Computed values

BaMgAgGe2 (I-4m2), (100) surface, 4.5 Å film / DFT-PBEsol / electron work function: 2.93 eV
Ba3In2Ge2 (Immm), (010) surface, 10.1 Å film / r²SCAN+SOC / electron work function: 2.75 eV
tetragonal ZnAl (P4/nmm, #129), (100) slab, 12.7 Å thin film / DFT-r2SCAN / electron work function: 4.11 eV
monoclinic La6P5S (C2/m, #12), (010) slab, 6.3 Å thin film / DFT-r2SCAN / electron work function: 3.13 eV
tetragonal cesium superoxide, (001) slab, 17.9 Å thin film / rev-vdW-DF2 / electron work function: 4.33 eV
La5IrGa2 (Pbam), (100) surface, 15.8 Å film / HSE12s / electron work function: 2.46 eV
rhombohedral TiCu2Al4 (R3m, #160), (11-20) slab, 5.6 Å thin film / r²SCAN+rVV10 / electron work function: 4.08 eV
V3PtN (C2/m), (100) surface, 13.2 Å film / r²SCAN+SOC / electron work function: 4.91 eV
orthorhombic Rh2ZnB (Cmcm, #63), (110) slab, 5.6 Å thin film / DFT-HSE06 / electron work function: 4.18 eV
Ta2CoAl3 (P63/mmc), (10-10) surface, 8.8 Å film / DFT-PBEsol / electron work function: 4.11 eV
Sr2MgAu, film, in (110) orientation,, ~8 Å thick, indexed on the ordered crystal's axes / DFT (LDA) / electron work function: 2.84 eV
tetragonal Sc3PdNi2 (P4/mmm, #123), (101) slab, 12.0 Å thin film / DFT-HSE06 / electron work function: 3.40 eV
1T-TaS2 (P-3m1), sheet, 3 layers / rev-vdW-DF2 / electron work function: 5.29 eV [experiment: TaS2 (P-3m1): work function = 5.2 eV]
Zr2AsN, (110) film, about 8 Å thick ({100} on the underlying cubic axes), with P for the outermost As / AM05 / electron work function: 3.16 eV
Ti2MnTe6, freestanding sheet / DFT-r2SCAN / electron work function: 4.97 eV
Fe2TlS2 (I4/mmm), (100) surface, 3.6 Å film / DFT-HSE06 / electron work function: 4.71 eV
Fe8Pt (I4/mmm), (100) surface, 12.8 Å film / DFT-HSE06 / electron work function: 3.81 eV
monoclinic Ag8In3 (C2/m, #12), (100) slab, 9.0 Å thin film / DFT-PBEsol / electron work function: 4.22 eV
cubic Ta3Ga2N (P4132, #213), (001) slab, 3.5 Å thin film / r²SCAN+rVV10 / electron work function: 4.03 eV
Ag8Cu (P-1), (001) surface, 18.3 Å film / DFT-HSE06 / electron work function: 3.95 eV
gamma-zirconium monohydride, (101) slab, 8.1 Å thin film / DFT-r2SCAN / electron work function: 3.93 eV
bismuth(III) telluride (Bi2Te3), substitutional As on the Te site (site 2 of 3) in a sheet, 1 of 18 replaced / DFT-HSE06 / electron work function: 5.43 eV
Hf2AlC MAX phase, (11-20) slab, 4.9 Å thin film / DFT-PBEsol / electron work function: 3.71 eV
tetragonal Sr4SnP (P4/mmm, #123), (101) slab, 13.1 Å thin film / DFT-HSE06 / electron work function: 2.00 eV
monoclinic Ba3Al2Ge4 (C2/m, #12), (010) slab, 4.3 Å thin film / DFT-r2SCAN (remark: doubtful) / electron work function: 2.62 eV
orthorhombic WAg (Cmme, #67), (010) slab, 8.9 Å thin film / DFT-PBEsol / electron work function: 4.76 eV
Ti2TaIr, film, in (110) orientation,, thickness ~9 Å, Co replacing the outermost Ir atoms / GAM / electron work function: 4.00 eV
HfAu2Zn, film, in (110) orientation,, thickness ~9 Å, Sc replacing the outermost Hf atoms / DFT-PBEsol / electron work function: 4.09 eV
hexagonal TaSn2 (P6422, #181), (0001) slab, 9.8 Å thin film / r²SCAN+SOC / electron work function: 4.28 eV
monoclinic Ti3Nb2C4 (C2/m, #12), (001) slab, 6.5 Å thin film / DFT-r2SCAN / electron work function: 3.43 eV
Ti3Mo2, film, in (0001) orientation,, roughly 9 Å in thickness, corresponding to a {111} face of the cubic parent / DFT (LDA) / electron work function: 3.95 eV
orthorhombic trinickel phosphide (Ni3P) (Cmcm, #63), (001) slab, 9.9 Å thin film / r²SCAN+rVV10 / electron work function: 4.18 eV